First-principles data

Task: estimate the rev-vdW-DF2 result for SnGeSe₂ (#11).
Answer: lattice constant a 4.426 Å, lattice constant b 4.046 Å, lattice constant c 11.39 Å, density 5.689 g/cm³, mean distance to the nearest neighbour 2.652 Å and β of the conventional cell 90.78 °

Q: What does RPBE give for MnS (#166)?
A: The largest spin moment on one atom is 4.107 μB.
Experiment gives MnS (α, Fm-3m) an ordered moment of 5 μB (for Mn, 4.2 K).

Q: What does GGA-PBE give for the (100) surface of MnP-type NiSi (#62) (7.7-Å-thick slab)?
A: The surface energy is 2.07 J/m2.

Q: What does HSE06@PBE give for CaCd2As2 (P-3m1)?
A: The computed band gap is 0.81 eV.

Task: estimate the SevenNet-l3i5 (machine-learned potential) result for the (100) surface of VRuO₄ (#65) (9.8-Å-thick slab).
Answer: surface energy 1.04 J/m2

Task: estimate the HSE result for TiZrO₄ (#26).
Answer: computed widest gap near the Fermi level 4.312 eV and computed gap between filled and empty levels 4.312 eV
In experiments on TiZrO4 (alloy, Pbcn), the band gap is 3.65 eV (diffuse reflectance at room temperature).

Task: estimate the LDA result for the (101̄0) surface of GaN (8.3-Å-thick slab) (remark: doubtful: it includes the strain energy of another functional's geometry).
Answer: surface energy 1.90 J/m2

Q: What does GGA-PBE give for C_N in delta-HfN (site fraction 1/16)?
A: The substitution energy is 0.95 eV.

Task: estimate the GGA-PBEsol result for neutral V_Se in Ge₃SSeTe (#156) (pure-element reservoirs, 24-atom supercell).
Answer: formation energy 2.16 eV

Task: estimate the rSCAN result for PbTi3 (P63/mmc) (remark: doubtful: it includes the strain energy of another functional's geometry).
Answer: formation energy -0.11 eV/atom

Q: What does r2SCAN+D3(BJ) give for N_O (site 8 of 8) in VS₂O₈ (#146) (site fraction 1/24)?
A: The net spin moment of the cell is 2 μB and the largest spin moment on one atom is 0.829 μB.

Q: What does optB88-vdW give for a two-dimensional (2D) nanosheet of MoSSe (#186) (3 layers thick) (remark: doubtful: the gap is so narrow that the bands may be inverted)?
A: The mean electron effective mass is 0.70 m_e.

Task: estimate the GGA-PBEsol result for the (11-20) surface of wurtzite AlP (P63mc) (9.6 Å film).
Answer: electron affinity 4.01 eV

Task: estimate the LDA result for NiPtTi₂Ge₂ (#160).
Answer: hole mass (harmonic mean over directions) 1.040 m_e

Q: What does revTPSS give for the (010) surface of NbTaP₄ (#8) (9.7-Å-thick slab)?
A: The work function is 4.42 eV.

Q: What does r2SCAN+rVV10 give for a two-dimensional (2D) nanosheet of Sb₂SeTe₂ (#160) (1L nanosheet) (remark: doubtful)?
A: The electron affinity is 4.03 eV.

Q: What does GGA-PBE give for Mn2NiAu (P4/mmm)?
A: The density of states within about 0.2 eV of the Fermi level is 0.691 states/eV per atom, the mean Fermi velocity is 4.458 10⁵ m/s, the spin polarisation near the Fermi level is -50.16 % and the largest spin moment on one atom is 3.720 μB.

Task: estimate the GGA-PBEsol result for Al₃NiRhIr (#99) (remark: doubtful: the average over energy may be far from the value at the Fermi level itself, and can even change the other way).
Answer: density of states within about 0.4 eV of the Fermi level 0.385 states/eV per atom

Task: estimate the GGA-PBE result for the (112̄0) surface of SnGe₃ (#156) (hydrogen-terminated film, 10.4 Å thick).
Answer: ionization energy 4.44 eV

Q: What does GGA-PBEsol give for the (100) surface of VTiO₄ (#31) (5.6-Å-thick slab)?
A: The surface energy is 0.27 J/m2.

Q: What does GGA-PBEsol give for Ga substituting for Ge in ZrGeO4 (I41/a) (1 in 4)?
A: The net spin moment of the cell is 0.999 μB and the largest spin moment on one atom is 0.096 μB.

Task: estimate the MACE-MPA-0 (machine-learned potential) result for CdHf₂ (#139).
Answer: formation energy -0.09 eV/atom

Q: What does rev-vdW-DF2 give for GeSb2SeTe3 (R3m)?
A: The computed band gap is 0.27 eV.

Q: What does GGA-PBEsol give for the (110) surface of CdO (#216) (5.4-Å-thick slab)?
A: The electron affinity is 4.81 eV.